| Formula | Symmetry | Case | Theory | Remark | Result | experimental value |
|---|---|---|---|---|---|---|
| rhombohedral Sb | R3̄m | (0001) biaxial strain, ε = +1% | PBE | - | unit cell dimension a 4.423 angstrom; lattice parameter c 11.35 angstrom; mass density 6.307 g/cm3; mean distance to the closest neighbouring atom 2.967 angstrom; shortest center-to-vertex distance in the Sb coordination polyhedron 2.967 angstrom; longest Sb–neighbour distance in the first coordination sphere 2.967 angstrom | unstrained Sb (R-3m): density = 6.69 g/cm³ (300 K); unstrained Sb (trigonal, R-3m): a = 4.31 Å |
| wurtzite BeSe | - | (0001) biaxial strain, ε = +1.5% | HSE06@PBE | - | calculated energy gap 4.21 eV | unstrained BeSe (F-43m): band gap = 4.0 eV |
| rhombohedral TaLi₂SbO₆ | R3 | - | PBE | - | low-frequency dielectric constant 25.9 | - |
| trigonal BaBSiH | P3m1 | - | PBEsol | - | average volume per atom 15.6 Å3/atom | - |
| orthorhombic Nb₂Ta₂HfC₅ | Imm2 | (001) biaxial strain, ε = +1% | PBE | - | average volume per atom 11.6 Å3/atom | - |
| L12 InLa₃ | Pm3̄m | - | PBE | - | lowest Γ-point phonon frequency excluding acoustic modes (imaginary reported as negative) 41.05 cm-1 | - |
| Bi2SeTe2 | - | sheet | PBE | - | EA 4.60 eV | - |
| monoclinic La₂Si₂O₇ | P2₁/m | - | MACE-MPA-0+D3(BJ) (machine-learned potential) | - | average volume per atom 14.8 Å3/atom | La2Si2O7 (P-1): volume = 13.17 Å³/atom (diffraction) |
| orthorhombic AlInPAs | Pmm2 | (001) biaxial strain, ε = +2.4% | PBE | - | unit cell dimension a 4.207 angstrom; length of lattice vector b 4.237 angstrom; lattice parameter c 5.702 angstrom; mass density 4.046 g/cm3; mean distance to the closest neighbouring atom 2.498 angstrom; shortest center-to-vertex distance in the P coordination polyhedron 2.445 angstrom | - |
| monoclinic AlBN₂ | Cm | (100) biaxial strain, ε = +0.8% | PBEsol | - | average volume per atom 9.1 Å3/atom | - |
| orthorhombic MoW₃S₈ | Pmm2 | (010) biaxial strain, ε = -1.2% | PBE+D3(BJ) | - | unit cell dimension a 3.114 angstrom; length of lattice vector b 12.16 angstrom; lattice parameter c 5.394 angstrom; mass density 7.348 g/cm3; mean distance to the closest neighbouring atom 2.397 angstrom; shortest center-to-vertex distance in the Mo coordination polyhedron 2.394 angstrom | - |
| trigonal ZnCdS₂ | P3m1 | +4.5% (112̄0) biaxial strain, out-of-plane dimension fixed | PBEsol+D3 | - | calculated direct band gap 0.902 eV | - |
| rhombohedral Pb₂Si₃C₄Ge | R3m | - | rev-vdW-DF2 | - | heat of formation 0.46 eV atom⁻¹ | - |
| orthorhombic Zn₂MgO₃ | Cmc2₁ | uniaxial strain ∥ [010]: -2% | PBEsol | - | energy difference ΔE with respect to the unstrained lattice 1.755 meV atom⁻¹; uniaxial stress (tension positive) -2.220 GPa | - |
| hexagonal ZnRbCO₃F | P6̄m2 | - | LDA | without LO-TO splitting | highest-frequency Γ mode without LO–TO splitting 1525 cm-1 | - |
| rock-salt ZrN | Fm-3m | - | PBE+SOC | - | B0 240 GPa | bulk modulus = 216 GPa (single crystal, from measured single-crystal elastic constants) |